DFT results

ReMoSe4 in P-6m2 was studied in PBE+D3(BJ), where its D(E) averaged from about 0.2 eV below to about 0.2 eV above EF equals 0.564 states/eV per atom. CdMnTe2 in Cm, monoclinic was studied in vdW-DF2, where its average electron effective mass equals 0.13 mₑ. Ag5SbS4 in Cmc21 was studied in PBEsol, where its average volume per atom equals 20.0 Å3/atom. In experiments on it, the volume is 20.87 Å³/atom (diffraction). Cs2TiCl4Br2 in Imm2, orthorhombic was studied in PBEsol, where its average volume per atom equals 30.8 Å3/atom. Within PET-OMAD-S+D3(BJ) (machine-learned potential), β-AgI in P63mc, hexagonal is found to have an average volume per atom of 32.3 Å3/atom. When it is measured, the volume is 34.03 Å³/atom (diffraction). Within PBEsol, SnCaHf2O6 in Pmm2, orthorhombic (at 6 GPa) is found to have an average volume per atom of 13.3 Å3/atom. ω-Ti (at 4 GPa) was studied in GFN1-xTB (tight binding), where its lowest zone-centre optic mode frequency (negative when imaginary) equals -63.61 cm⁻¹. Within PBE, Hf2CoPt3Si4 in C222, orthorhombic is found to have an E_form of -0.74 eV per atom. Zn3SSe2 in Cmc21 (-4.5% biaxial strain in the (100) plane) was studied in MACE-MPA-0 (machine-learned potential), where its average volume per atom equals 21.6 Å3/atom. CaSrTi2O6 in Pmm2, orthorhombic (+0.75% uniaxial strain parallel to [100]) was studied in PBE, where its average volume per atom equals 12.3 Å3/atom. Within r2SCAN, zinc-blende ZnS in F-43m, cubic is found to have a total energy with respect to the P63mc structure (form 1) of -1.32 meV atom⁻¹. W3MoSe6Te2 in Pmm2, orthorhombic was studied in PBE+D3(BJ), where its B0 equals 54 GPa.